Calculations on P at the S position (P_S) (site 2 of 8) in ordered TaW0.5Mo0.5S4 in No. 1 (1 in 16) with GGA-PBE yield a DOS near E_F (about ±0.4 eV) of 0.465 states/eV per atom.
Calculations on Ge at the Ga position (Ge_Ga) (4-fold site) in Pt3Ga7 in No. 229 (1 in 28) with GGA-PBEsol yield a length of lattice vector a of 8.768 Å, a ⟨d⟩ from the doped site to its 4 NNs of 2.582 Å and a lattice volume change on a per-atom basis of 0.093 %.
With GGA-PBE, we obtain for ordered Ga0.6Al0.4As in No. 160 a length of lattice vector a of 4.071 Å, a unit-cell edge length c of 49.81 Å, a ρ_calc of 4.445 g cm⁻³, a mean NN distance of 2.489 Å and a minimum nearest-neighbour distance of 2.484 Å.
Calculations on a (11-20)-oriented Li2HCl surface in No. 166 (5.0 Å film) with GGA-PBEsol yield an E_vac − E_VBM of 5.0 eV.
Calculations on a (11-20)-oriented GaAlO3 surface in No. 161 (9.9 Å film) with HSE06@PBE yield a calculated band gap of 3.8 eV. In the lab, GaAlO3 (alloy, R-3c) shows a band gap of 6.45 eV (film, XPS energy-loss onset).
Calculations on NaIn2 in No. 191 with GGA-PBEsol yield a DOS near E_F (about ±0.2 eV) of 0.472 states/eV per atom and an avg. Fermi velocity v_F of 8.679 10⁵ m/s.
With LDA, we obtain for a sheet of SnSSe in P21/m (3 layers) an E_vac − E_VBM of 6.2 eV.
Calculations on Zn substituting for Ag in Ti2Ag in I4/mmm (1 in 9) with GGA-PBEsol yield a substitution energy E_sub of -0.2 eV.
Calculations on a 2D sheet of CdI2-type FeBr2 (2 layers) with rVV10 yield a net spin moment of 1.3 μB/atom.
Calculations on Fe3Ir4In in Pmmm with GGA-PBEsol yield an E_form of 0.1 eV atom⁻¹.
With GGA-PBEsol, we obtain for a (11-20)-oriented In2AlP2Sb surface in No. 164 (3.8 Å film) (remark: doubtful) a DOS near E_F (about ±0.2 eV) of 0.274 states/eV per atom.
Calculations on a (100)-oriented CsNa2BO3 surface in No. 59 (14.7 Å film) with GGA-PBE yield an E_vac − E_VBM of 4.1 eV.
With GGA-PBEsol, we obtain for a neutral Zn-on-Cd antisite defect (Zn_Cd) (site 3 of 3) in Cd3Zn3S5Se in No. 156 (36-atom cell, from the pure elements) an E_form of -0.5 eV.
With GGA-PBEsol, we obtain for CdZnSe2 in R3m (under +2% of biaxial strain in the (0001) plane ({111} on the underlying cubic axes)) a length of lattice vector a of 4.214 Å and a unit-cell edge length c of 20.16 Å.
With GGA-PBEsol, we obtain for the (110) surface of Ti2PtAu in P4/mmm (8.0 Å film) a work function φ of 4.2 eV.
Calculations on N substituting for O (4-fold site) in InAl3O6 in R3 (16.7% N) with HSE06@PBE yield a calculated max. energy gap near E_F of 1.948 eV, a calculated occupied-unoccupied gap of 1.765 eV, a M_tot per cell of 1 μ_B and a largest atomic spin magnetic moment of 0.270 μ_B.
With GGA-PBEsol, we obtain for a (010)-oriented Hf3CN2 surface in No. 71 (6.9 Å film) a work function φ of 2.5 eV.
Calculations on the (001) surface of CoPtGeSi in P21 (11.0 Å film) with GGA-PBEsol yield a work function φ of 5.2 eV.
With r²SCAN, we obtain for a neutral Hf vacancy in HfZrO4 in P-4m2 (24-atom cell, from the pure elements) (remark: doubtful: it includes the strain energy of another functional's geometry) an E_form of 17.2 eV.
With LDA, we obtain for a neutral vacancy on the B sublattice (V_B) (site 2 of 2) in BN in No. 187 (48-atom cell, N-rich) (remark: doubtful: it includes the strain energy of another functional's geometry) an E_form of 7.1 eV.
With r2SCAN+D3(BJ), we obtain for a neutral Hf-on-Nb antisite defect (Hf_Nb) in HfNbS4 in No. 164 (24-atom cell) a DOS near E_F (about ±0.4 eV) of 0.282 states/eV per atom.
Calculations on ordered Sn0.5Ge0.25Si0.25 in No. 156 with PET-OMat-S (machine-learned potential) yield an average volume per atom of 29 Å^3/atom.
Calculations on a neutral vacancy on the Ge sublattice (V_Ge) (site 7 of 10) in SnGe10Si in No. 6 (24-atom cell, from the pure elements) with SevenNet-0 (machine-learned potential) yield an E_form of 0.9 eV.
Calculations on a (11-20)-oriented ordered Mg0.5Hg0.5Se0.5Te0.5 surface in No. 160 (6.7 Å film) with GGA-PBE (remark: doubtful: it includes the strain energy of another functional's geometry) yield a surface formation energy of 0.3 J/m2.